Simulation summary

| crystal | symmetry | case | expt. | theory | volume [Å³/atom] |
|---|---|---|---|---|---|
| W₂NbTaO₈ | Pm, No. 6 | uniaxial strain ε = +3% along [001] | - | DFT-PBEsol | 11.3 |
| HfZr | P-6m2 | +3% biaxial strain in the (0001) plane | - | DFT-PBEsol | 22.9 |
| Ni₃Co₂Si₁₀ | I4/mmm, No. 139 | - | - | MACE-MPA-0 (machine-learned potential) | 13.2 |
| trigonal Te | P3₂21, No. 154 | - | volume = 33.99 Å³/atom (diffraction) | DFT (r2SCAN) | 35.7 |
| Mg3ZnTe4 | Cmmm | +3% uniaxial strain along [001] | - | DFT (r2SCAN) | 26.5 |
| AlBiLa₂O₆ | P6̄m2, No. 187 | - | - | DFT-PBE | 16.1 |
| cubic WO₃ | - | - | WO3 (P21/c): volume = 13.24 Å³/atom (diffraction) | DFT-PBE | 14.0 |
| Si₂C₃ | R3m, No. 160 | - | - | rev-vdW-DF2 | 10.0 |